Computed values

orthorhombic Sr₄AuInN₂ [#38], uniaxial strain ε = +2.4% along [100] by DFT-PBE → theoretical band gap E<sub>g</sub> 0.00 eV
ordered In<sub>0.5</sub>Ga<sub>0.5</sub>Sb [P3m1], -3% biaxial strain parallel to (10-10) by DFT (LDA) → theoretical band gap E<sub>g</sub> 0.00 eV; vs experiment: unstrained In0.5Ga0.5Sb (alloy, F-43m): band gap = 0.43 eV
As4SeS [Pc] by DFT-r2SCAN → DOS near E<sub>F</sub> (about ±0.4 eV) 0.309 states/eV per atom
YGa<sub>3</sub> [Pm-3m] by PET-OMat-S (machine-learned potential) → heat of formation -0.52 eV per atom
Ga2Al5As7 [C2] by PET-OMat-S+D3(BJ) (machine-learned potential) → mean atomic volume 22.8 Å3/atom
FeCoB<sub>2</sub> [P2<sub>1</sub>/m], +0.8% biaxial strain parallel to (001) by DFT-PBE → mean atomic volume 7.9 Å3/atom
orthorhombic MgGeN<sub>2</sub> [Pna2<sub>1</sub>], -2.25% biaxial strain parallel to (001) by HSE06@PBE → theoretical band gap E<sub>g</sub> 4.10 eV; vs experiment: MgGeN2 (Pna21): band gap = 4.28 eV (film, optical transmittance)
MgZn<sub>4</sub>CdTe<sub>6</sub> [C2] by DFT-PBEsol → crystallographic density D<sub>x</sub> 5.399 g/cm3, mean nearest-neighbour (NN) spacing 2.656 Å, lattice parameter along the a axis 13.87 Å, b 6.228 Å, unit cell dimension c 8.735 Å, β (conventional cell) 108.4 °
Mg<sub>2</sub>SO [P4/mmm] by BLYP → mean atomic volume 14.7 Å3/atom
RbSnBr<sub>3</sub> [Pm-3m], +0.5% biaxial strain parallel to (111) by DFT-PBE (remark: without LO-TO splitting) → highest Γ-point phonon frequency 39 cm⁻¹
ordered Zr<sub>0.25</sub>Ti<sub>0.75</sub>N [R-3m], -1.5% biaxial strain parallel to (0001) by DFT-PBE → lattice parameter along the a axis 3.023 Å, unit cell dimension c 30.41 Å, crystallographic density D<sub>x</sub> 6.021 g/cm3, mean nearest-neighbour (NN) spacing 2.138 Å, minimum first-shell distance around Ti 2.115 Å, longest Ti–X distance (X = first-shell neighbor) 2.133 Å
ordered WSe<sub>1.25</sub>Te<sub>0.75</sub> [P3m1] by rev-vdW-DF2 → DOS near E<sub>F</sub> (about ±0.4 eV) 0.425 states/eV per atom
Y<sub>2</sub>Pd<sub>2</sub>Pb [P4/mbm], uniaxial [001] strain of +0.5% by DFT-PBEsol → theoretical band gap E<sub>g</sub> 0.00 eV
In2PBi [R3m], on the lattice of In2PSb by DFT-r2SCAN → DOS near E<sub>F</sub> (about ±0.2 eV) 0.088 states/eV per atom
ordered Si<sub>0.5</sub>Sn<sub>0.5</sub> [Fm-3m], -0.75% biaxial strain parallel to (001) by DFT-PBE → mean atomic volume 22.3 Å3/atom
ordered Mg<sub>0.5</sub>Zn<sub>0.5</sub>O [R-3m] by DFT (LDA) (remark: doubtful: it includes the strain energy of another functional's geometry) → relative energy E<sub>rel</sub> (reference: P-3m1 ordering) -12.43 meV atom⁻¹
Ni<sub>20</sub>B<sub>6</sub>Sn<sub>3</sub> [Fm-3m] by DFT-r2SCAN (remark: doubtful) → magnetic moment per atom 0.03 μB/atom
Hg-1223 (HgBa<sub>2</sub>Ca<sub>2</sub>Cu<sub>3</sub>O<sub>8</sub>), +1% biaxial strain parallel to (001) by DFT-PBE → mean atomic volume 15.7 Å3/atom
ordered Ga<sub>0.75</sub>Al<sub>0.25</sub>N [Amm2], +2% axial strain along [010] at fixed cross-section by DFT-PBE → conduction-band effective mass 0.20 m₀
3C-SiC [F-43m], +1.5% biaxial strain in the (110) plane by DFT-PBEsol → relative permittivity ε<sub>r</sub> (electronic contribution, averaged over directions) 7.192, isotropically averaged refractive index n(λ → ∞) 2.682; vs experiment: unstrained SiC (F-43m): electronic permittivity = 6.52; unstrained SiC (β, F-43m): refractive index = 2.6264 (at 691 nm)
ordered Ge<sub>0.5</sub>Si<sub>2.5</sub>N<sub>4</sub> [I-4], +0.8% biaxial strain parallel to (001) by DFT-PBE → mean atomic volume 10.1 Å3/atom
Mg3MnO4 [Pm-3m], +2% biaxial strain in the (001) plane by DFT-PBEsol → hole effective mass (harmonic mean over directions) 1.355 m₀, max. atomic spin moment m<sub>s</sub> 4.260 μB, total energy per atom referenced to zero strain 6.046 meV atom⁻¹, ⟨σ<sub>∥</sub>⟩ (tension positive) 5.018 GPa
K2NiF4-type Sr<sub>2</sub>ZrO<sub>4</sub>, uniaxial [110] strain of +0.5% by HSE06@PBE → theoretical direct gap E<sub>g</sub>,dir 5.301 eV
InB<sub>6</sub>N<sub>7</sub> [Fmm2] by r²SCAN+D3(BJ) → conduction-band effective mass 0.50 m₀